Calculated properties

Al4CoRuSc3 [P-6]; r2SCAN; D_calc: 4.414 g/cm^3; mean nearest-neighbour distance: 2.597 angstrom; lattice parameter a: 7.398 angstrom; cell length c: 3.197 angstrom; mean Al–neighbor distance (4 nearest neighbors): 2.676 angstrom
ordered In0.8Ga0.2As0.8Sb0.2 (010) surface [Imm2], 8.6 Å film; r2SCAN; mean nearest-neighbour distance: 2.598 angstrom; slab thickness between the outermost nuclei: 7.717 angstrom; closest atom–atom distance: 2.438 angstrom
SnY2Te4 (001) surface [C2/m], 20.3 Å film; HSE12s+SOC; calculated direct band gap: 1.121 eV
ordered Hg0.6Zn0.4Te (100) surface [Imm2], 4.5 Å film; r2SCAN; EA: 3.47 eV
Ru5Ni [R32], Co substituting for Ni, 1 in 4; PBEsol; density of states within about 0.4 eV of the Fermi energy: 0.971 states/eV per atom
InAg2Zr [P4mm], Zr_Ag^{0} defect (12-fold site), 32-atom cell, from the pure elements; r2SCAN; formation energy E_f: 0.06 eV
Au8AgZn5 [I-4], Mg substituting for Zn (site 1 of 2), 1 in 10; LDA (remark: doubtful: it includes the strain energy of another functional's geometry); substitution energy E_sub: -0.54 eV
Ti4CrGe3 [I4/mcm]; r2SCAN; density of states within about 0.4 eV of the Fermi energy: 0.715 states/eV per atom; Voigt–Reuss–Hill shear modulus: 86.34 GPa; polycrystalline Young's modulus (Hill): 219.1 GPa; elastic stiffness constant C11: 306.9 GPa; elastic stiffness constant C12: 110.6 GPa; elastic stiffness constant C13: 70.22 GPa
ordered In0.75Al0.25Sb [C2], Al_Sb^{0} defect (next to 2 Al and 2 In), 48-atom cell, from the pure elements; optB86b-vdW (remark: doubtful: it includes the strain energy of another functional's geometry); formation energy E_f: 1.56 eV
Mn2SrF6 [C2/m]; HSE06 (remark: not the ground state); calculated widest band gap in the vicinity of the Fermi level: 4.476 eV; calculated occupied-unoccupied gap: 4.476 eV; largest local magnetic moment (spin contribution): 4.397 Bohr magnetons
TiMn2CoO6 [R3], Sn_Mn defect (site 1 of 2), 1 in 8; N12 (remark: doubtful); substitution energy E_sub: 1.11 eV
Ga3NP2 [Imm2], Ga_P^{0} defect, 30-atom cell, from the pure elements; LDA (remark: doubtful: it includes the strain energy of another functional's geometry); formation energy E_f: 2.24 eV
GeO2 (110) surface [C2/m], 11.3 Å film; HSE06; calculated direct band gap: 3.542 eV [lab value: bulk GeO2 (rutile, P42/mnm): band gap = 4.68 eV (10 K, optical absorption)]
Al6GaN7 [Imm2], Si_Al defect (site 3 of 3), 8.33% Si; DD-RSH-CAM (remark: doubtful); net magnetic moment of the simulation cell (spin only): 0.037 Bohr magnetons; largest local magnetic moment (spin contribution): 0.002 Bohr magnetons
gamma2-Al8Mn5 [R3m], Fe_Mn defect (next to 6 Al and 6 Mn), 1 in 10; PBEsol; substitution energy E_sub: -0.13 eV
BiTeCl [P63mc], sheet, 1 layer; LDA; me*: 0.14 m₀